SiO$_2$ (space group C2, no. 5) by HISS => calculated smallest valence-to-conduction band gap at the same k-point 8.427 eV; vs experiment: SiO2 (P42/mnm): optical gap = 8.75 eV (single crystal, 290 K, optical absorption threshold)
ZnIn2Se4 (space group P-42m), +2% biaxial strain in the (001) plane by r2SCAN => calculated smallest valence-to-conduction band gap at the same k-point 1.290 eV; vs experiment: unstrained ZnIn2Se4 (phase not stated): smallest direct gap = 2.0 eV
α-AgGaO2 (space group R-3m), +2.25% shear strain between [1-100] and [11-20] by GW (G0W0@PBEsol) => calculated smallest valence-to-conduction band gap at the same k-point 3.074 eV; vs experiment: unstrained AgGaO2 (Pna21): band gap = 2.19 eV (powder)
BaCu2S2 (space group I41/amd) by WC => calculated smallest valence-to-conduction band gap at the same k-point 1.487 eV; vs experiment: BaCu2S2 (α, Pnma): band gap = 2.3 eV
Sc$_2$Sn$_2$Se$_5$ (space group P-3m1, no. 164) by HSE06 => calculated smallest valence-to-conduction band gap at the same k-point 0.842 eV
Ag$_2$BaP$_4$ (space group Fddd, no. 70) by HSEsol => calculated smallest valence-to-conduction band gap at the same k-point 0.919 eV
ordered Sc$_{0.25}$Al$_{0.75}$N (space group Pm, no. 6) by GLLB-SC => calculated smallest valence-to-conduction band gap at the same k-point 6.024 eV
GaAl2Sb3 (space group P31m) by DD-r²SCANH => calculated smallest valence-to-conduction band gap at the same k-point 1.241 eV